Fe2Ni3Ag in P4/mmm by r²SCAN (remark: doubtful: it relaxed to a cell whose proportions differ from the given one's by over 8%; without LO-TO splitting) => ω_max(Γ) 269 cm⁻¹
BaPdGeSi2 in I4mm by HSE06 => K0 79 GPa
LaScPt2 in Amm2 by r²SCAN+SOC => near-Fermi-level density of states (DOS, window half-width ≈ 0.2 eV) 0.621 states/eV per atom, ⟨vF⟩ 3.962 10⁵ m/s
CoZnSb in F-43m by PBEsol => elastic tensor component C44 45.12 GPa, direction-averaged ωp 6.133 eV, direction-averaged ρλ 7.775 10⁻¹⁶ Ω m², Poisson's ratio (Hill) 0.347, polycrystalline P-wave velocity 4.660 km/s, vt (polycrystal) 2.256 km/s
ScRh2NiB in P4/mmm, biaxial ε∥ = -1.5%, (110) plane by PBEsol (remark: without LO-TO splitting) => ω_max(Γ) 686 cm⁻¹
ordered In0.2Al0.8P in R3m, biaxial ε∥ = +0.5%, (0001) plane by r²SCAN => E(ε) − E(0) 0.621 meV atom⁻¹, average in-plane stress (tensile positive) 0.931 GPa
CaPdAgGa in R3m, in the CaPdCuGa lattice by r²SCAN => basal-plane ρe-ph at 300 K 23.92 μΩ·cm, phonon-limited electrical resistivity ρc at 300 K 105.5 μΩ·cm, dimensionless electron–phonon coupling λel-ph 1.243, electron mean free path λ (300 K) 3.243 nm
VCu in P21/m by r²SCAN => theoretical VBM–CBM gap 0.00 eV
NaRuF6 in R-3, biaxial ε∥ = +0.5%, (0001) plane by r²SCANh => theoretical VBM–CBM gap 3.25 eV
ZrSn3S3Se5 in P3m1 by r²SCAN-L (remark: doubtful: it includes the strain energy of another functional's geometry) => ΔEf -0.73 eV atom⁻¹
Ca2MgN2 in C2/m by PBEsol (remark: without LO-TO splitting) => ω_max(Γ) 558 cm⁻¹
ordered Sn0.5Ge0.5S2 in P21 by rev-vdW-DF2 => ΔEf -0.33 eV atom⁻¹
TaNb2Ru6Pt3 in C2/m by AM05 => near-Fermi-level density of states (DOS, window half-width ≈ 0.4 eV) 0.755 states/eV per atom
LaScP2 in R-3m by r²SCAN => near-Fermi-level density of states (DOS, window half-width ≈ 0.2 eV) 0.088 states/eV per atom
CuSnF6 in P-1 by MACE-MPA-0 (machine-learned potential) (remark: doubtful) => V/N 14.8 Å^3/atom [experimental value: volume 13.44 Å³/atom (diffraction)]
ordered MgVI0.5Br3.5 in Cm by r²SCAN+D3(BJ) (remark: not the ground state) => average bond length from I to its 3 closest atoms 2.821 Å, average bond length from Br to its 3 closest atoms 2.660 Å
ordered Sn0.25Si0.75 in P-4m2, P = 0.5 GPa by r²SCAN => V/N 23.2 Å^3/atom
ordered Mg0.4Cd0.6S in Imm2 by LDA => theoretical VBM–CBM gap 1.43 eV
C15 NbCr2 in Fd-3m, +2.4% uniaxial strain along [110] by TASK => theoretical VBM–CBM gap 0.00 eV
InAl4N2P3 in R3m, biaxial ε∥ = +2%, (10-10) plane by r²SCAN => relative change in the (10-10) interplanar spacing -1.474 %
Pd3SnSe5 in R3 by r²SCAN => K0 60 GPa
EuZn2GaSi in I4mm by r²SCAN => near-Fermi-level density of states (DOS, window half-width ≈ 0.2 eV) 0.549 states/eV per atom, spin polarization P close to the Fermi level 61.69 %, Voigt–Reuss–Hill shear modulus 54.73 GPa, E_Hill 131.4 GPa, elastic tensor component C11 139.2 GPa, elastic tensor component C12 28.66 GPa
ordered YCuGe0.5Sn0.5 in P-6m2, in the La2Cu2GeSn lattice by PBEsol => near-Fermi-level density of states (DOS, window half-width ≈ 0.2 eV) 0.479 states/eV per atom
TiAuNiAl in F-43m by BEEF-vdW (remark: without LO-TO splitting) => ω_max(Γ) 257 cm⁻¹